C (space group Fd-3m), +4.5% uniaxial strain along [001] by Tersoff (force field) → volume 5.9 Å³/atom; vs lab value: unstrained C (Fd-3m): volume = 5.67 Å³/atom (diffraction)
MoP3TaW (space group P-6m2) by r2SCAN+SOC → density of states within about 0.4 eV of the Fermi level 0.389 states/eV per atom
chalcopyrite cadmium tin arsenide by PET-OMat-S (machine-learned potential) → volume 29.6 Å³/atom
GaMgN4ScSn (space group Pm), biaxially strained by +3.6% in the (100) plane by DFT-PBEsol → longest distance from N to its first shell of neighbours 2.170 Å, strain normal to the (100) plane -4.314 %
chalcopyrite-type zinc germanium phosphide by HSE06@PBE → calculated smallest direct gap 2.046 eV; vs lab value: smallest direct gap = 2.37 eV (chalcopyrite, 300 K, A transition, pseudodirect material)
Cs6OBr4 (space group R-3c) by DFT-PBEsol → mean electron effective mass 0.36 m_e
Ni3PtSi4Ti4 (space group Pm), biaxially strained by +1.2% in the (001) plane by DFT-r2SCAN → energy relative to the unstrained cell 4.058 meV/atom, mean in-plane stress, positive in tension 3.986 GPa
ordered Zr0.5Ti0.5SnS4 (space group P2/m), biaxially strained by +1.6% in the (001) plane by PBE+D3(BJ) → longest distance from S to its first shell of neighbours 2.640 Å, strain normal to the (001) plane -1.313 %
ordered Ga0.75Al0.25As (space group Pmm2), under uniaxial strain of +2% in the [100] direction by HSE06@PBE → calculated smallest direct gap 1.390 eV; vs lab value: Ga0.75Al0.25As (alloy, F-43m): band gap = 1.81 eV (film, 300 K, direct, reflectivity)
AgLaO3 (space group Pm-3m), pressure: 10 GPa by DFT-PBE → density of states within about 0.2 eV of the Fermi level 0.170 states/eV per atom
AgP2Se6V (space group C2) by HSEsol → net magnetic moment 0.20 μB/atom; vs lab value: saturation moment per atom = 0.15 μB (isothermal magnetization)
ordered Si0.5Ge2.5N4 (space group Pm), under uniaxial strain of -0.75% in the [001] direction by DFT-PBEsol → energy relative to the unstrained cell 0.497 meV/atom, uniaxial stress, positive in tension -1.649 GPa
MoN6Nb2Ta2V (space group P-6) by TPSS (remark: doubtful: it includes the strain energy of another functional's geometry) → formation energy -0.96 eV/atom
Ti4CN3 (space group Pm-3m), -0.5% uniaxial strain along [110] by DFT-PBEsol → volume 9.4 Å³/atom
ordered MgS0.6Se0.4 (space group R3m) by HSEsol → calculated band gap 3.63 eV
NaPd10Y (space group P6/mmm) by DFT-PBE → density of states within about 0.4 eV of the Fermi level 0.878 states/eV per atom
ScSn6Ti6 (space group P6/mmm) by SevenNet-0 (machine-learned potential) (remark: without LO-TO splitting) → highest zone-center phonon frequency 217 cm-1
In4AlSb5 (space group Imm2), at 2 GPa by PBEsol+D3(BJ) → volume 31.6 Å³/atom
ordered CdSe0.5Te0.5 (space group P3m1), biaxially strained by +1.5% in the (0001) plane by bond-order (force field) → volume 31.2 Å³/atom
ordered GeS0.25Se0.5Te0.25 (space group Pm), under uniaxial strain of -2% in the [100] direction by rev-vdW-DF2 → energy relative to the unstrained cell 0.744 meV/atom, uniaxial stress, positive in tension -0.434 GPa
Janus SnSSe (space group P3m1) by DFT (LDA) → volume 23.0 Å³/atom
ordered CuGa1.5Al1.5 (space group P-4m2), pressure: 5 GPa by DFT-PBEsol → volume 14.3 Å³/atom
CuCd (space group Pm-3m), on the lattice of CuZn by DFT-r2SCAN → density of states within about 0.2 eV of the Fermi level 0.210 states/eV per atom, mean Fermi velocity 15.47 10⁵ m/s
LaAlO3 (space group I4/mcm) by PBE0@PBE → calculated smallest direct gap 6.051 eV; vs lab value: LaAlO3 (perovskite, R-3c): band gap = 5.6 eV